crystal, space group, case, functional, remark, result, observed
Mg₂La₃Sn, "Cmmm, #65", -, HISS, -, calculated bandgap energy 0.00 eV, -
Ca₃Cu₂Zn₂P₄, "P3̄m1, #164", -3% strain applied along the [0001] axis, PBEsol, -, lowest zone-centre optic mode frequency (negative when imaginary) 60.53 cm^-1, -
LaAg₂Al₂, "I4/mmm, #139", at p = 3 GPa, PBEsol, -, V/N 20.2 Å³/atom, -
Cu2ScGaS4, I-4, -, r²SCAN, -, me* 0.81 m₀, -
LaLuCu₂O₂S₂, "P4mm, #99", -, PBEsol, -, V/N 15.2 Å³/atom, -
Pb2HgSnS4, Pmm2, -, BEEF-vdW, -, formation enthalpy -0.41 eV atom⁻¹, -
FePtNi, I4mm, +1.6% biaxial strain in the (110) plane, PET-OMat-S (machine-learned potential), -, energy difference ΔE with respect to the unstrained lattice 4.377 meV/atom; half-trace of the in-plane stress tensor (compression negative) 3.274 GPa, -
BaCaPbBi, "Pmmm, #47", -, rev-vdW-DF2, without LO-TO splitting, highest phonon wavenumber at q = 0 (without LO–TO splitting) 132 cm^-1, -
Ba₂CdTeO₆, "R3̄, #148", +1.2% equibiaxial strain in (0001), r²SCAN, without LO-TO splitting, highest phonon wavenumber at q = 0 (without LO–TO splitting) 709 cm^-1, "unstrained Ba2CdTeO6 (Fm-3m): highest zone-centre phonon 745 cm⁻¹ (powder, Raman)"
BiOF, P63mc, -, PBEsol, -, formation enthalpy -1.74 eV atom⁻¹, -
Tl₂PdHgCl₆, "C2/m, #12", -, HSE06, -, calculated minimum direct energy gap 2.950 eV, -
Rb₄CsH₅, "R3̄m, #166", -, optB88-vdW, -, elastic stiffness coefficient c33 25.17 GPa; elastic stiffness coefficient c44 9.82 GPa; ν (Hill average) 0.284; isotropic aggregate VP 2.991 km/s; polycrystalline shear wave velocity 1.643 km/s; Debye temperature from elastic constants 184.4 K, -
NbPtCu₄, "F4̄3m, #216", +1.6% equibiaxial strain in (110), MS-PBEl, -, N(E) within ~0.2 eV of EF 0.582 states/eV per atom; energy difference ΔE with respect to the unstrained lattice 5.315 meV/atom; half-trace of the in-plane stress tensor (compression negative) 5.096 GPa, -
Hf3Ti3MoW2Cu3, Imm2, -, r²SCAN, -, mean W–neighbor distance (8 nearest neighbors) 2.764 Å, -
Ba₂NiSbO₆, "Fm3̄m, #225", -, PBEsol, -, N(E) within ~0.2 eV of EF 0.215 states/eV per atom, -
VNi, P21/m, -0.8% uniaxial strain along [010], r²SCAN, -, lowest zone-centre optic mode frequency (negative when imaginary) 136.7 cm^-1, -